First-principles data

## Ag3 Cu1 (100) surface (#129), 8.5-Å-thick slab
DFT (r2SCAN) results
computed VBM–CBM gap: 0.00 eV

## B2 F2 O3 Sn1 (#157)
hybrid DFT (HSE06) results
computed VBM–CBM gap: 5.77 eV
lab value: band gap = 5.1 eV (powder, UV-vis reflectance)

## K1 La1 Mn1 O5 Y1 (#44)
hybrid DFT (HSE06) results
remark: doubtful
computed VBM–CBM gap: 1.06 eV

## As2 Ga1 Y6, (10-10) thin film, ~14 Å thick, indexed on the ordered crystal's axes, outermost Y replaced by Sc
SG4 results
computed VBM–CBM gap: 0.00 eV

## calcium peroxide (#15)
DFT (LDA) results
computed VBM–CBM gap: 3.10 eV

## ZrSn2S6 (P-31m), sheet, 3 layers
rVV10 results
remark: doubtful: the cells may differ in a second way, such as a distortion that only some of them made, so their differences needn't come from the stated change
computed VBM–CBM gap: 0.52 eV

## Fr1 Rb2 Ta1 Te4 (#121)
hybrid DFT (HSE06) results
computed VBM–CBM gap: 2.09 eV

## Mo2Ge3 (C2/m), (100) surface, 11.1 Å film
hybrid DFT (HSE06) results
computed VBM–CBM gap: 0.00 eV

## Pt6Cu5As (Immm), (001) surface, 17.6 Å film
DFT (PBEsol) results
computed VBM–CBM gap: 0.00 eV

## Cu1 Mg1 P1 (#186)
DFT (PBEsol) results
computed VBM–CBM gap: 0.34 eV

## Al1 Au1 Ta2 (100) surface (#139), 5.8-Å-thick slab
hybrid DFT (HSE06) results
computed VBM–CBM gap: 0.00 eV

## MAX-phase Ti2GaC (11-20) surface, 4.6-Å-thick slab
DFT (r2SCAN) results
computed VBM–CBM gap: 0.00 eV

## Fr1 O2 Y1 (11-20) surface (#194), 8.9-Å-thick slab
HISS results
computed VBM–CBM gap: 2.94 eV

## C4 Hf1 Mo1 Nb2 (010) surface (#12), 6.3-Å-thick slab
HSE12s results
computed VBM–CBM gap: 0.00 eV

## Bi1 Y1 Zr1 (100) surface (#139), 6.4-Å-thick slab
hybrid DFT (HSE06) results
computed VBM–CBM gap: 0.00 eV

## Heusler TiCu2Al (110) surface, 8.4-Å-thick slab
hybrid DFT (HSE06) results
computed VBM–CBM gap: 0.00 eV